Formula, Space group, Case, Theory, Remark, Calculated band gap [eV], experiment
beryllium sulphide, "P42/mnm, no. 136", -, B3PW91, -, 4.7, BeS (F-43m): band gap = 5.5 eV
RhNiZn2, "Fm-3m, no. 225", -, PBEsol+DMFT, -, 0.0, -
SrPdH2, "R-3m, no. 166", constrained to the BaPdH2 lattice, M06-2X, -, 3.6, -
alpha-elemental boron, -, under biaxial strain of +1.2% in the (0001) plane, OFR2, -, 1.6, "unstrained B (phase not stated): band gap = 1.56 eV (indirect, extrapolated to 0 K, optical absorption)"
IrRhP2S2, "P21, no. 4", -, RS-DDH, -, 2.2, -
SrSn5, "P6/mmm, no. 191", -, hybrid DFT (HSE06), -, 0.0, -
NaAgF2, "P21/m, no. 11", [100] axis strained uniaxially by -1%, hybrid DFT (HSE06), -, 2.6, -
Na2TlPS4, "I-42m, no. 121", -, hybrid DFT (HSE06), -, 3.7, -
RbLiZnO2, "P3m1, no. 156", constrained to the KLiZnO2 lattice, DFT (r2SCAN), -, 2.7, -
AuCu4Pd, F-43m, -, hybrid DFT (HSE06), -, 0.0, -
Pb3GeS4, "R-3m, no. 166", -, HSEsol+SOC, -, 0.2, -
ordered Sn0.25Ge0.25Si0.5O2, "Cmm2, no. 35", -, DFT-LDA, -, 2.4, -
Nb4CN3, "P-3m1, no. 164", -, DFT (PBEsol), -, 0.0, -
AgMnO2, "C2/m, no. 12", under biaxial strain of +2% in the (100) plane, hybrid DFT (HSE06), not the ground state; doubtful, 1.8, "unstrained AgMnO2 (C2/m): band gap = 1.43 eV (powder, indirect optical transition)"
Cu5ZnSe, "P4/mmm, no. 123", -, HSEsol, -, 0.0, -
KNaSe, F-43m, -, hybrid DFT (HSE06), -, 3.0, -